formula, symmetry, system, method, volume per atom [Å^3/atom], experiment
SrCaSn2S4, P2/m, -, vdW-DF2, 27.5, -
MgInGa4S8, "F-43m, No. 216", uniaxial [111] strain of -3%, CHGNet 0.3.0 (machine-learned potential), 20.5, -
Au2MgSiO4, "C2/m, No. 12", -, PBEsol+D3(BJ), 11.1, -
rock-salt PbTe, -, -, r²SCAN, 34.9, "volume = 33.61 Å³/atom (298 K, diffraction)"